DFT results

compound	symmetry	case	method	result	expt.
CdScAlTe4	I-4	-	LAK	effective mass of electrons 0.46 m_0	-
CrB2	P63/mmc	at 8 GPa	GGA-PBEsol	average volume per atom 7.5 Å³/atom	CrB2 (P6/mmm) at ambient pressure: volume 7.82 Å³/atom (diffraction)
Ge7Si	Pmm2	+3% biaxial strain in the (100) plane	GGA-PBEsol	E_strain 18.67 meV per atom; avg. in-plane stress (+ = tension) 4.137 GPa	-
Sn5Ge	F222	-3% biaxial strain in the (001) plane, other dimensions held	GGA-PBE	near-Fermi-level density of states (DOS, window half-width ≈ 0.2 eV) 0.407 states/eV per atom	-
ThRu2Sn2	I4/mmm	on the lattice of ThRu2Ge2	r²SCAN	average nearest-neighbor distance 2.624 Å; avg. NN distance at the Sn site (5 neighbors) 2.477 Å	-
Sr2MnO3F	P4/nmm	-	r²SCAN	maximum site-projected spin moment 3.660 μ_B	-
RbBe2BO3F2	R32	-1% uniaxial strain along [0001]	mBJ	calculated lowest direct bandgap 9.860 eV	unstrained RbBe2BO3F2 (R32): optical gap 8.18 eV (UV absorption edge)
Ge2Si	I-4m2	+2% biaxial strain in the (001) plane	LDA	minimum optical phonon frequency ω_min at the Γ point (imaginary modes negative) 81.64 cm^-1	-